Crystal & Space group & System & Method & Remark & Result & expt. \\
\hline
CsRbFe$_{4}$As$_{4}$ & Cmmm, no. 65 & - & LDA & - & density of states at the Fermi level 0.989 states/eV per atom; degree of spin polarisation around E$_{F}$ -61.35 %; max. atomic spin moment m$_{s}$ 0.739 μB & - \\
ordered Sn$_{0.1}$Ge$_{0.8}$Si$_{0.1}$ & Cm, no. 8 & - & PET-OMat-S (machine-learned potential) & - & minimum optical phonon frequency ω$_{min}$ at the Γ point (imaginary modes negative) 52.75 1/cm & - \\
bcc antimony & - & - & LDA & - & bulk modulus K 70 GPa & Sb (R-3m): bulk modulus = 38.3 GPa (298 K) \\
FeCr2O4 & Fd-3m & - & GGA-PBEsol & - & volume per atom 10.1 Å³ per atom & volume = 10.50 Å³/atom (diffraction) \\
Ba$_{2}$LaSbO$_{6}$ & C2/m, no. 12 & - & GGA-PBE & - & Debye temperature Θ$_{D}$ from the average sound velocity 316.9 K & - \\
zinc germanium nitride & R3m, no. 160 & - & PET-MAD-S 1.6 (machine-learned potential) & without LO-TO splitting & ω$_{max}$(Γ) 801 1/cm & ZnGeN2 (Pna21): highest zone-centre phonon = 785.9 cm⁻¹ (single crystal, polarized micro-Raman) \\
NaHfAl$_{4}$ & Pm, no. 6 & - & PET-MAD-S 1.6 (machine-learned potential) & - & Hill-averaged shear modulus G$_{H}$ 29.99 GPa; E$_{Hill}$ 79.20 GPa & - \\
grattarolaite (Fe$_{3}$PO$_{7}$) & R3m, no. 160 & -2.25% biaxial strain in the (0001) plane, other dimensions held & HSEsol & not the ground state & magnetic moment per atom 1.36 μ_B/atom & - \\
SnReSe$_{2}$Te$_{2}$ & Pm, no. 6 & at 1.5 GPa & r²SCAN+rVV10 & - & density of states within about 0.2 eV of the Fermi energy 0.426 states/eV per atom & - \\
TiNbSi4 & F222 & -3.6% biaxial strain in the (010) plane & GGA-PBE & - & a-axis length 4.649 Å; b-axis lattice constant 8.443 Å; lattice parameter c 8.314 Å; ρ 5.153 g/cm³; ⟨d$_{NN}$⟩ 2.465 Å; shortest Si nearest-neighbour distance 2.445 Å & - \\
Zr2Ti3N5 & C2/m & +3% uniaxial strain along [001] & r²SCAN & - & a-axis length 10.32 Å; b-axis lattice constant 3.081 Å; lattice parameter c 7.849 Å; ρ 6.112 g/cm³; ⟨d$_{NN}$⟩ 2.147 Å; shortest Ti nearest-neighbour distance 2.108 Å & - \\
Ti$_{2}$Pd$_{2}$AlP & R3m, no. 160 & - & GW (G0W0 from PBE) & - & calculated lowest direct bandgap 0.793 eV & - \\
LaCuZn & Imm2, no. 44 & - & PBE+D3(BJ) & - & volume per atom 20.5 Å³ per atom & - \\
Cd3SnS2Te2 & P4/mmm & at 1 GPa & r²SCAN & - & dilatation ΔV/V -1.702 % & - \\
Ga$_{2}$AlP$_{3}$ & I$\bar{4}$m2, no. 119 & +1.5% biaxial strain in the (001) plane, other dimensions held & MACE-MPA-0 (machine-learned potential) & - & strain energy 5.458 meV per atom; mean in-plane stress (negative in compression) 2.724 GPa & - \\
In$_{2}$GaAlP$_{4}$ & P3m1, no. 156 & - & MS2 & doubtful: it includes the strain energy of another functional's geometry & ΔH$_{f}$ -0.36 eV/atom & - \\